Simulation summary

hybrid DFT (HSE06) predicts that Hf6Al3CN2 (space group No. 12) has a D(E) averaged from about 0.4 eV below to about 0.4 eV above EF of 0.243 states/eV per atom. PBEsol+SOC gives NaIH6 (space group No. 166) a hole effective mass (harmonic mean over directions) of 0.506 m0. DFT (r2SCAN) gives In2Ga4PAs5 (space group No. 25) (-1.2% uniaxial strain along [001]) (remark: without LO-TO splitting) a highest optical phonon frequency at Γ of 360 cm^-1. DFT (PBEsol) predicts that Ca2GeTe3 (space group P-3m1) has a lowest Γ-point phonon frequency excluding acoustic modes (imaginary reported as negative) of 63.40 cm^-1, a mean κ_lat (T = 300 K) of 2.817 W/(m·K), a lattice contribution to the thermal conductivity normal to the c axis at 300 K of 2.858 W/(m·K), a κL,c(300 K) of 2.734 W/(m·K) and a directionally averaged lattice thermal conductivity at 300 K without isotope scattering of 2.863 W/(m·K). LDA (VWN) gives ordered Sc2Hf0.5Ti0.5In3 (space group No. 139) a D(E) averaged from about 0.4 eV below to about 0.4 eV above EF of 0.922 states/eV per atom and a largest local magnetic moment (spin contribution) of 0.006 μ_B. MACE-MPA-0 (machine-learned potential) gives ZrAgIn (space group F-43m) a mean atomic volume of 23.3 Å³/atom. DFT (r2SCAN) predicts that Ag2MgSnCl6 (space group No. 146) has a density of 3.851 g/cm3, an avg. NN distance rNN of 2.576 Å, an a-axis lattice constant of 6.818 Å, a lattice parameter c of 18.36 Å and a mean Mg-site bond distance (CN = 6) of 2.525 Å. GW (G0W0@r²SCAN) gives Ag2Ga2SeSTe2 (space group C2) a calculated bandgap energy of 1.48 eV. PET-OMAD-S (machine-learned potential) predicts that Na2CdS2 (space group P3m1) has a lowest Γ-point phonon frequency excluding acoustic modes (imaginary reported as negative) of 88.33 cm^-1, a mean κ_lat (T = 300 K) of 1.451 W/(m·K), a lattice contribution to the thermal conductivity normal to the c axis at 300 K of 1.701 W/(m·K), a κL,c(300 K) of 0.951 W/(m·K) and a directionally averaged lattice thermal conductivity at 300 K without isotope scattering of 1.458 W/(m·K). WC predicts that Ba3SSe2 (space group No. 164) has a hole effective mass (harmonic mean over directions) of 0.467 m0. DFT (r2SCAN) predicts that Sr2BeAs2 (space group Cmc21) (on the lattice of Sr2BeP2) has a D(E) averaged from about 0.2 eV below to about 0.2 eV above EF of 0.064 states/eV per atom. DFT (PBEsol) gives SiSn (space group P63mc) (-1.5% biaxial strain in the (0001) plane) a lowest Γ-point phonon frequency excluding acoustic modes (imaginary reported as negative) of 34.59 cm^-1. HISS gives Mg2PbSiAs4 (space group No. 82) a calculated Eg^dir of 1.711 eV. r²SCAN+D3(BJ) predicts that VSTe (space group No. 156) (remark: without LO-TO splitting) has a highest optical phonon frequency at Γ of 328 cm^-1. DFT (PBEsol) predicts that CuRh2Zn (space group No. 119) (on the lattice of IrRh2Zn) (remark: doubtful) has a free-carrier plasma energy averaged over all directions of 3.462 eV and a ħω_p,ab of 3.638 eV. DFT (r2SCAN) gives CaRhCoP2 (space group No. 119) (+4.5% shear strain between [110] and [001]) a D(E) averaged from about 0.2 eV below to about 0.2 eV above EF of 0.448 states/eV per atom, an electron spin polarization in an energy window around EF of 24.64 %, a largest local magnetic moment (spin contribution) of 1.108 μ_B, a strain energy Es of 8.233 meV/atom and a σ_shear of 3.933 GPa. DFT (r2SCAN) gives Sn2Bi2Te4S (space group No. 8) a mean atomic volume of 34.2 Å³/atom. DFT (LDA) gives KCaClBr2 (space group No. 63) a formation energy from the elements of -2.39 eV atom⁻¹. vdW-DF2 predicts that Ba2OsBiO6 (space group No. 148) (remark: not the ground state) has a calculated bandgap energy of 0.30 eV. revTPSS gives MgVO3 (space group Cmcm) (+1.6% biaxial strain in the (100) plane, other dimensions held) a total magnetic moment per atom of 0.20 μ_B/atom. PBEsol on HSE06 bands with spin–orbit coupling gives GaBAs2 (space group No. 160) (at 7.5 GPa) an orientation-averaged electron mobility at 300 K of 426.0 cm²/Vs, an in-plane (basal) electron mobility at 300 K of 403.1 cm²/Vs, a μe along c at 300 K of 471.9 cm²/Vs, a p-type carrier mobility at 300 K (orientational average) of 1367 cm²/Vs, a hole mobility in the ab plane at 300 K of 1755 cm²/Vs and a μh (∥ c, 300 K) of 591.7 cm²/Vs. revTPSS predicts that YAu5As (space group No. 123) (remark: doubtful: it includes the strain energy of another functional's geometry) has a formation energy from the elements of -0.22 eV atom⁻¹. DFT (PBEsol) gives V2MoO8 (space group Cmm2) (+1% uniaxial strain along [100]) a mean atomic volume of 12.9 Å³/atom. Experimentally, unstrained V2MoO8 (Cmm2) has a volume of 13.18 Å³/atom (diffraction). WC predicts that Cs2SeSO5 (space group P1) (remark: doubtful: it includes the strain energy of another functional's geometry) has a formation energy from the elements of -1.46 eV atom⁻¹.